DFT results

crystal; space group; method; remark; result; experiment
orthorhombic boron oxide; P212121; HSE06+D3; -; "highest zone-centre vibrational wavenumber from HSE06, excluding the LO shift 1545 cm-1; HSE06 intensity of the strongest IR band as a share of the total IR intensity 24 %; integrated molar absorption coefficient of the strongest IR line at the HSE06 level 1278 km/mol per formula unit; total IR intensity per unit volume (HSE06) 91.69 km/mol per Å³; wavenumber of the most intense infrared band calculated with HSE06 1282 cm-1"; -
AsCl2F; Pnma; HSE06+D3; -; "highest zone-centre vibrational wavenumber from HSE06, excluding the LO shift 662 cm-1; HSE06 intensity of the strongest IR band as a share of the total IR intensity 38 %; integrated molar absorption coefficient of the strongest IR line at the HSE06 level 250 km/mol per formula unit; total IR intensity per unit volume (HSE06) 6.71 km/mol per Å³; wavenumber of the most intense infrared band calculated with HSE06 353 cm-1"; -
orthorhombic MgKBr3; Cmcm; HSE06; -; "highest zone-centre vibrational wavenumber from HSE06, excluding the LO shift 257 cm-1; Raman scattering efficiency of the strongest peak above 50 cm⁻¹ (HSE06) 45.5 10⁻⁹ per cm and steradian; HSE06-calculated total Raman efficiency S_tot for shifts above 50 cm⁻¹ without LO lines 59.6 10⁻⁹ per cm and steradian; integrated intensity of the strongest Raman mode normalized to the total spectral area, calculated with HSE06 76 %; wavenumber of the most intense Raman band calculated with HSE06 134 cm-1"; -
trigonal Ir2BaO6; P-31m; HSE06; -; highest zone-centre vibrational wavenumber from HSE06, excluding the LO shift 697 cm-1; -
orthorhombic ZnMgSe2; Pmn21; HSE06; -; "highest zone-centre vibrational wavenumber from HSE06, excluding the LO shift 308 cm-1; integrated molar absorption coefficient of the strongest IR line at the HSE06 level 200 km/mol per formula unit; total IR intensity per unit volume (HSE06) 9.53 km/mol per Å³; HSE06 intensity of the strongest IR band as a share of the total IR intensity 21 %; wavenumber of the most intense infrared band calculated with HSE06 282 cm-1"; -
orthorhombic PbCs2O3; Cmcm; HSE06+D3; -; "highest zone-centre vibrational wavenumber from HSE06, excluding the LO shift 618 cm-1; HSE06 intensity of the strongest IR band as a share of the total IR intensity 28 %; integrated molar absorption coefficient of the strongest IR line at the HSE06 level 799 km/mol per formula unit; total IR intensity per unit volume (HSE06) 21.95 km/mol per Å³; wavenumber of the most intense infrared band calculated with HSE06 392 cm-1"; -
triclinic BeY6I12; P-1; HSE06+D3; relaxed again to a volume 10% smaller than its try's; "highest zone-centre vibrational wavenumber from HSE06, excluding the LO shift 497 cm-1; HSE06 intensity of the strongest IR band as a share of the total IR intensity 28 %; integrated molar absorption coefficient of the strongest IR line at the HSE06 level 2287 km/mol per formula unit; total IR intensity per unit volume (HSE06) 12.13 km/mol per Å³"; -
tetragonal mercuric chloride; P42/mnm; HSE06+D3; -; "highest zone-centre vibrational wavenumber from HSE06, excluding the LO shift 361 cm-1; HSE06 intensity of the strongest IR band as a share of the total IR intensity 64 %; integrated molar absorption coefficient of the strongest IR line at the HSE06 level 164 km/mol per formula unit; total IR intensity per unit volume (HSE06) 3.08 km/mol per Å³; wavenumber of the most intense infrared band calculated with HSE06 361 cm-1"; -
rhombohedral NiMg3O4; R-3m; HSE06; -; "highest zone-centre vibrational wavenumber from HSE06, excluding the LO shift 680 cm-1; integrated molar absorption coefficient of the strongest IR line at the HSE06 level 3042 km/mol per formula unit; total IR intensity per unit volume (HSE06) 64.31 km/mol per Å³; HSE06 intensity of the strongest IR band as a share of the total IR intensity 64 %; wavenumber of the most intense infrared band calculated with HSE06 396 cm-1"; -
BeH2; Cmce; HSE06+D3; -; "highest zone-centre vibrational wavenumber from HSE06, excluding the LO shift 1466 cm-1; HSE06 intensity of the strongest IR band as a share of the total IR intensity 48 %; integrated molar absorption coefficient of the strongest IR line at the HSE06 level 2845 km/mol per formula unit; total IR intensity per unit volume (HSE06) 334.30 km/mol per Å³; wavenumber of the most intense infrared band calculated with HSE06 781 cm-1"; -
triclinic Nb2Cu3O8; P-1; HSE06; -; "highest zone-centre vibrational wavenumber from HSE06, excluding the LO shift 830 cm-1; Raman scattering efficiency of the strongest peak above 50 cm⁻¹ (HSE06) 273.8 10⁻⁹ per cm and steradian; HSE06-calculated total Raman efficiency S_tot for shifts above 50 cm⁻¹ without LO lines 1359.2 10⁻⁹ per cm and steradian; integrated intensity of the strongest Raman mode normalized to the total spectral area, calculated with HSE06 20 %; wavenumber of the most intense Raman band calculated with HSE06 830 cm-1"; highest zone-centre phonon = 886 cm⁻¹ (powder, 295 K, Raman)
orthorhombic lithium superoxide; -; HSE06; -; "highest zone-centre vibrational wavenumber from HSE06, excluding the LO shift 1315 cm-1; Raman scattering efficiency of the strongest peak above 50 cm⁻¹ (HSE06) 63.6 10⁻⁹ per cm and steradian; HSE06-calculated total Raman efficiency S_tot for shifts above 50 cm⁻¹ without LO lines 159.3 10⁻⁹ per cm and steradian; integrated intensity of the strongest Raman mode normalized to the total spectral area, calculated with HSE06 40 %"; -
orthorhombic RhPtLiO4; Imma; HSE06; -; "highest zone-centre vibrational wavenumber from HSE06, excluding the LO shift 619 cm-1; integrated molar absorption coefficient of the strongest IR line at the HSE06 level 1192 km/mol per formula unit; total IR intensity per unit volume (HSE06) 47.58 km/mol per Å³; HSE06 intensity of the strongest IR band as a share of the total IR intensity 32 %; wavenumber of the most intense infrared band calculated with HSE06 573 cm-1"; -
cubic TiNi6O8; Fm-3m; HSE06; -; "highest zone-centre vibrational wavenumber from HSE06, excluding the LO shift 652 cm-1; integrated molar absorption coefficient of the strongest IR line at the HSE06 level 6840 km/mol per formula unit; total IR intensity per unit volume (HSE06) 71.21 km/mol per Å³; HSE06 intensity of the strongest IR band as a share of the total IR intensity 66 %; wavenumber of the most intense infrared band calculated with HSE06 386 cm-1"; -
c-indium oxide; -; HSE06; -; "highest zone-centre vibrational wavenumber from HSE06, excluding the LO shift 627 cm-1; integrated molar absorption coefficient of the strongest IR line at the HSE06 level 1463 km/mol per formula unit; total IR intensity per unit volume (HSE06) 49.55 km/mol per Å³; HSE06 intensity of the strongest IR band as a share of the total IR intensity 45 %; wavenumber of the most intense infrared band calculated with HSE06 357 cm-1"; highest zone-centre phonon = 636.2 cm⁻¹ (cubic bixbyite, single crystal, 10 K, Raman spectroscopy)
rhombohedral NdTlO3; R-3; HSE06+D3; -; "highest zone-centre vibrational wavenumber from HSE06, excluding the LO shift 577 cm-1; HSE06 intensity of the strongest IR band as a share of the total IR intensity 45 %; integrated molar absorption coefficient of the strongest IR line at the HSE06 level 1937 km/mol per formula unit; total IR intensity per unit volume (HSE06) 58.14 km/mol per Å³; wavenumber of the most intense infrared band calculated with HSE06 349 cm-1"; -
orthorhombic CdPrRbS3; Cmcm; HSE06; -; "highest zone-centre vibrational wavenumber from HSE06, excluding the LO shift 294 cm-1; integrated molar absorption coefficient of the strongest IR line at the HSE06 level 737 km/mol per formula unit; total IR intensity per unit volume (HSE06) 10.57 km/mol per Å³; HSE06 intensity of the strongest IR band as a share of the total IR intensity 39 %; wavenumber of the most intense infrared band calculated with HSE06 159 cm-1"; -
orthorhombic tin monosulfide; Pnma; HSE06+D3; -; "highest zone-centre vibrational wavenumber from HSE06, excluding the LO shift 300 cm-1; HSE06 intensity of the strongest IR band as a share of the total IR intensity 38 %; integrated molar absorption coefficient of the strongest IR line at the HSE06 level 674 km/mol per formula unit; total IR intensity per unit volume (HSE06) 38.23 km/mol per Å³"; -
HgBr2; I4/mmm; HSE06+D3; relaxed again to a volume 12% smaller than its try's; "highest zone-centre vibrational wavenumber from HSE06, excluding the LO shift 273 cm-1; HSE06 intensity of the strongest IR band as a share of the total IR intensity 83 %; integrated molar absorption coefficient of the strongest IR line at the HSE06 level 84 km/mol per formula unit; total IR intensity per unit volume (HSE06) 0.87 km/mol per Å³; wavenumber of the most intense infrared band calculated with HSE06 273 cm-1"; -
murdochite-type Ni6MnO8; Fm-3m; HSE06; -; "highest zone-centre vibrational wavenumber from HSE06, excluding the LO shift 622 cm-1; integrated molar absorption coefficient of the strongest IR line at the HSE06 level 4017 km/mol per formula unit; total IR intensity per unit volume (HSE06) 60.17 km/mol per Å³; HSE06 intensity of the strongest IR band as a share of the total IR intensity 46 %; wavenumber of the most intense infrared band calculated with HSE06 419 cm-1"; -